Hg3TeO6 (Ia-3): calculated and measured properties

Volume: calculated: DFT-r2SCAN 15.65 Å³/atom | measured: 14.97 Å³/atom (diffraction)